DFT results

Calculations on SrFI in P4/nmm with PET-MAD-S 1.6 (machine-learned potential) yield a formation energy of -3.25 eV per atom.
In the lab, InS (Pnnm) shows a volume of 23.29 Å³/atom (diffraction). With vdW-DF3-opt2, we obtain for InS in R-3m a volume of 26.5 Å³ per atom.
Calculations on TaTi2YO8 in I-4m2 with PET-OMat-S+D3(BJ) (machine-learned potential) yield an elastic constant C44 of 32.95 GPa, a Poisson's ratio (Hill average) of 0.367, a longitudinal speed of sound in a polycrystal of 6.944 km/s, a transverse speed of sound in a polycrystal of 3.185 km/s and an elastic Debye temperature of 460.5 K.
Calculations on Al2NP in Pmn21 (+3% biaxial strain in the (001) plane, other dimensions held) with r²SCAN0 yield a theoretical band gap of 1.87 eV.
With HSE06 hybrid DFT, we obtain for ordered ZnS0.4Se0.4Te0.2 in I-4m2 a formation energy of -0.83 eV per atom.
Calculations on AuScTe2 in R-3m with r2SCAN meta-GGA yield an electron effective mass of 0.27 electron masses.
Calculations on WTiP2 in P-3m1 with SOGGA yield a formation energy of -0.89 eV per atom.
Calculations on Al5Ag3 in P-6m2 with WC (remark: doubtful) yield a density of states within about 0.2 eV of the Fermi level of 0.341 states/eV per atom.
Calculations on ZnPtTi in Cmcm with HSE03 yield a density of states within about 0.2 eV of the Fermi level of 0.300 states/eV per atom.
Calculations on Sn6SiO8 in F-43m with MACE-MPA-0 (machine-learned potential) yield a lowest optical phonon at the zone centre (negative if imaginary) of -46.47 cm⁻¹.
With HSE06 hybrid DFT, we obtain for Al3BSb4 in R3m a formation energy of 0.01 eV per atom.
Calculations on AuBa2P in Fm-3m (+1.5% equibiaxial strain in (111)) with HSE06 hybrid DFT yield a theoretical band gap of 1.00 eV.
Calculations on InCrO2 in R-3m (+1.5% biaxial strain in the (11-20) plane) with MACE-MPA-0 (machine-learned potential) (remark: without LO-TO splitting) yield a highest zone-center phonon of 552 cm⁻¹.
With SevenNet-0 (machine-learned potential), we obtain for AgPdYMg in F-43m a lowest optical phonon at the zone centre (negative if imaginary) of 56.83 cm⁻¹.
Calculations on Ti4SnC2Se in P-6m2 (on the lattice of Zr4SnC2Se) with HSE06 hybrid DFT yield a theoretical band gap of 0.00 eV.
Calculations on Pt2Ti in I4/mmm with PET-OMat-S (machine-learned potential) (remark: without LO-TO splitting) yield a highest zone-center phonon of 184 cm⁻¹.
Calculations on GaV4Si in P4/mmm with v2-sregTM yield a theoretical band gap of 0.00 eV.
Calculations on GaPt5P in P4/mmm (-3% uniaxial deformation along [110]) with SevenNet-l3i5 (machine-learned potential) (remark: without LO-TO splitting) yield a highest zone-center phonon of 330 cm⁻¹.
Calculations on ThLaSe4Cl4 in C2 with r²SCAN+D3(BJ) (remark: doubtful: the cell and its end members may not have kept one structure) yield an energy of mixing from ThSe2Cl2 and LaSe2Cl2 in the C2/m structure of -17.45 meV/atom.
With DFT (PBEsol), we obtain for ordered AlP0.8As0.2 in Imm2 (at 2 gigapascals) a lowest optical phonon at the zone centre (negative if imaginary) of 84.54 cm⁻¹, a mean lattice thermal conductivity at 300 K of 37.32 W/(m K) and a mean lattice thermal conductivity at 300 K with a single isotope of each element of 37.32 W/(m K).
Calculations on ordered Na0.5Li2.5H2At in C222 with optB86b-vdW yield a volume of 16.0 Å³ per atom.
With optB88-vdW, we obtain for BiScSr2O6 in R-3 a volume of 14.1 Å³ per atom.
With AM05, we obtain for NiTi2B2 in Cmmm a theoretical band gap of 0.00 eV.
With r2SCAN meta-GGA, we obtain for HfZrV2Sn2 in Cmcm a density of 8.703 g/cm³, a mean distance to the nearest neighbour of 2.793 Å, a lattice constant a of 5.558 Å, a lattice constant b of 15.04 Å, a lattice constant c of 5.558 Å and a mean distance from Hf to its 5 nearest neighbours of 2.880 Å.